Simulation summary

| compound | symmetry | observed | method | formation energy [eV/atom] |
|---|---|---|---|---|
| Ti2Te2S | R-3m | - | r2SCAN+rVV10 | -1.1 |
| Pt₂Se₃ | R3̄m, rhombohedral | - | rev-vdW-DF2 | -0.3 |
| Mo₃Fe₂CuN | Fd3̄m, cubic | - | DFT (r2SCAN) | -0.1 |
| BN | Amm2, orthorhombic | BN (phase not stated): formation enthalpy -254.4 kJ/mol, or -1.318 eV/atom (298 K) | hybrid DFT (HSE06) | -1.2 |
| La2ScAlO6 | P21/c | - | DFT (r2SCAN) | -3.7 |
| ScZrPt₆ | Fm3̄m, cubic | - | DFT (r2SCAN) | -1.1 |
| Pd3Au2Cd | P-3m1 | - | DFT (r2SCAN) | -0.3 |
| Sr₄BeSi₃B₂O₁₄ | P1, triclinic | - | DFT (r2SCAN) | -3.1 |
| monoclinic Bi₄Ti₃O₁₂ | - | - | r2SCAN+U | -2.3 |
| ScTeS | P1̄, triclinic | - | DFT (r2SCAN) | -1.5 |
| Ge₂Te | Cmcm, orthorhombic | - | r2SCAN+rVV10 | 0.0 |
| Cd₂ZnSe₂S | Cmc2₁, orthorhombic | - | r2SCAN+rVV10 | -0.8 |
| AcCu₂In | Fm3̄m, cubic | - | r2SCAN+rVV10 | -0.2 |
| Pb₄O₇ | Fd3̄m, cubic | - | DFT (r2SCAN) | -0.9 |
| BaThIr₄Ge₄ | P4/mmm, tetragonal | - | DFT (r2SCAN) | -0.7 |
| Zn₄SnP₄ | P4̄m2, tetragonal | - | DFT (r2SCAN) | -0.2 |
| CoIrSb6 | Pn-3 | - | DFT (r2SCAN) | -0.3 |
| MoCr₂C | Cmcm, orthorhombic | - | DFT (r2SCAN) | 0.1 |
| ZrIn2 | I41/amd | formation enthalpy -114.6 kJ/mol, or -0.3959 eV/atom (298 K, drop solution calorimetry in liquid aluminium) | DFT (r2SCAN) | -0.4 |
| Ni₃MnSc₄O₁₂ | P1̄, triclinic | - | r2SCAN+U | -2.6 |
| YMgO | Cmce, orthorhombic | - | DFT (r2SCAN) | -2.1 |
| Zn₂CoGa₃O₈ | R3̄m, rhombohedral | - | DFT (r2SCAN) | -1.9 |
| La2Ge2Te | R-3m | - | DFT (PBEsol) | -1.1 |
| AuSe | C2/m, monoclinic | formation enthalpy -3.9 kJ/mol (β, 298 K) | r2SCAN+D4 | -0.1 |